Simulation summary

CrNiF₆ (space group R3̄, rhombohedral), ε_biax = -1% in the (0001) plane by HSE → (0001) out-of-plane strain 0.518 %
AgAuCdO₂ (space group C2/c, monoclinic) by r²SCAN → mean atomic volume 17.9 Å³ per atom
KGdTe₂ (space group R3̄m, rhombohedral) by ωB97X → largest local magnetic moment (spin contribution) 6.861 μ_B
V₃Au (space group Pm3̄m, cubic) by GGA-PBEsol → mean atomic volume 14.1 Å³ per atom; vs experiment: volume 15.57 Å³/atom (diffraction)